DFT results

Within MACE-MPA-0 (machine-learned potential), CuInW2O8 (copper indium tungsten oxide) (P2, monoclinic) is found to have a bulk modulus K of 113 GPa.
Within PBEsol, Ge2CO6 (C2, monoclinic) is found to have a bulk modulus K of 74 GPa.
L12 Ni3Ge (Pm-3m) was studied in PET-OMat-S (machine-learned potential), where its bulk modulus K equals 190 GPa.
AlB3P4 (P-43m) was studied in PBE, where its bulk modulus K equals 130 GPa.
Li2BiVO6 (lithium bismuth vanadium oxide) (P4/m, tetragonal) was studied in MACE-MPA-0 (machine-learned potential), where its bulk modulus K equals 118 GPa.
Li3PS2Se2 (P-421m) (Cmm2 order with 29% unlike pairs) was studied in PBE, where its bulk modulus K equals 23 GPa.
As measured, InN (P63mc) has a bulk modulus of 144 GPa (wurtzite, X-ray diffraction). Within PW91, InN (indium nitride) is found to have a bulk modulus K of 122 GPa.
Within PBE, TaWRh6 (P4/mmm) is found to have a bulk modulus K of 277 GPa.
Within MACE-MPA-0 (machine-learned potential), CrAlHfN3 (I4mm) is found to have a bulk modulus K of 237 GPa.
intermetallic Fe7Pt8Pd (Cmmm, orthorhombic) was studied in EAM (force field), where its bulk modulus K equals 225 GPa.
Within PET-OMat-S (machine-learned potential), intermetallic CoNi4Cu5 (P-6m2, hexagonal) is found to have a bulk modulus K of 176 GPa.
W2CoNiSi2 (tungsten cobalt nickel silicide) (R-3m, rhombohedral) was studied in SevenNet-l3i5 (machine-learned potential), where its bulk modulus K equals 164 GPa.
Within r2SCAN, SiMoN2 (P4/mmm, tetragonal) is found to have a bulk modulus K of 252 GPa.
Measurements on Cr (Im-3m) find a bulk modulus of 160 GPa (bcc). Within AM05, α-Cr is found to have a bulk modulus K of 300 GPa.
Pr2TiCoO6 (praseodymium titanium cobalt oxide) (Fm-3m, cubic) was studied in SevenNet-l3i5 (machine-learned potential), where its bulk modulus K equals 137 GPa.
TaAs (tantalum arsenide) (I41md, tetragonal) was studied in MACE-MPA-0 (machine-learned potential), where its bulk modulus K equals 200 GPa.
Within MACE-MPA-0 (machine-learned potential), TiSiO4 (C2, monoclinic) is found to have a bulk modulus K of 25 GPa.
Within LDA, HfTiTaN3 (hafnium titanium tantalum nitride) (P-3m1, trigonal) (ordered P-3m1 structure with 33% unlike-atom pairs) is found to have a bulk modulus K of 325 GPa.
In experiments on Fe (Im-3m), the bulk modulus is 168 GPa. α-Fe was studied in PBE, where its bulk modulus K equals 191 GPa.
Measurements on Al (Fm-3m) find a bulk modulus of 70 GPa (typical value). hexagonal close-packed Al (relaxed from hcp) was studied in EAM (force field), where its bulk modulus K equals 66 GPa.
Within MEAM (force field), intermetallic MnFeNi (Fmm2, orthorhombic) is found to have a bulk modulus K of 161 GPa.
In experiments on PbSiO3 (P2/c), the bulk modulus is 52 GPa (synchrotron X-ray diffraction in a diamond anvil cell with helium). Within MACE-MPA-0 (machine-learned potential), PbSiO3 (Pm-3m, cubic) is found to have a bulk modulus K of 148 GPa.
Within PBE, HfW2Ti5C8 (C2/m) is found to have a bulk modulus K of 275 GPa.
K4TiSe4 (potassium titanium selenide) (P-43m, cubic) was studied in PBEsol, where its bulk modulus K equals 18 GPa.